DFT results

Nb2RuPtSn2 in I-42d / r2SCAN / static k value 33.0
Gd2GeO5 in P21/c, No. 14 / r²SCAN and HSE06 / static k value 14.4
O12Tm6U in R-3, No. 148 / r2SCAN / static k value 14.7
Fe4MnO8Zn in F-43m, No. 216 / r²SCAN+U and HSE06 / static k value 15.7
InO3Si in P-31m, No. 162 / r2SCAN / static k value 8.1
C2H6BaN8O4 in C2/c, No. 15 / r²SCAN and r²SCAN+rVV10 / static k value 5.8
FeN2Sr2 in C2/m, No. 12 / r²SCAN and HSE06 / static k value 16.9
F8SiZn2 in C2/m, No. 12 / r2SCAN / static k value 8.6
P2Sr2Zn in Cmc21, No. 36 / r²SCAN and r²SCAN+rVV10 / static k value 16.7
Ba2La2O12W2Zn in R-3, No. 148 / r2SCAN / static k value 26.6 [expt.: static permittivity 21.6 (polycrystal, 98% dense, Hakki-Coleman microwave resonator)]
WO3 in P21/c / r2SCAN / static k value 35.5 [expt.: WO3 (monoclinic, P21/c): static permittivity 1000 (298 K, approximate value)]
β-Mg2P2O7 in C2/m / r2SCAN / static k value 8.3 [expt.: Mg2P2O7 (α, P21/c): static permittivity 6.1 (ceramic, microwave frequency)]
ramsdellite MnO2 in Pnma / r²SCAN+U and HSE06 / static k value 14.8 [expt.: MnO2 (pyrolusite, P42/mnm): static permittivity 12.8 (at 1 MHz)]
AgS3Sb in R-3, No. 148 / r²SCAN and r²SCAN+rVV10 / static k value 14.7
FO4PV in C2/c, No. 15 / r²SCAN+U and HSE06 / static k value 15.7
VO2 in P-1 / r²SCAN+U and HSE06 / static k value 30.6 [expt.: VO2 (monoclinic, P21/c): static permittivity 30 (low-temperature insulating phase, approximate)]